Computed values

compound  space group  system  experimental value  functional  result
Cu2GaAlO4  Pmma  -  -  GGA-PBEsol  atomic volume 10.4 Å³ per atom
D022 Al3Ta  -  -  volume = 15.75 Å³/atom (293 K, diffraction)  EAM (force field)  atomic volume 16.8 Å³ per atom
Pb3SnIn4  C222  -  -  r²SCAN  atomic volume 28.5 Å³ per atom
NaRbTe  P4/nmm  -  -  RS-DDH  theoretical band-gap energy 3.29 eV
Y2La3Ag  P4/mmm  -  -  mBEEF  theoretical band-gap energy 0.00 eV
MgLaCu2Al  I-4m2  -  -  r²SCAN  theoretical band-gap energy 0.00 eV
Al2B3As3Sb2  Imm2  at a pressure of 8 GPa  -  GGA-PBEsol  electronic DOS in a window of about ±0.2 eV centered on the Fermi energy 0.234 states/eV per atom
Zn2Mg3Ag  Amm2  -  -  HSE  theoretical band-gap energy 0.00 eV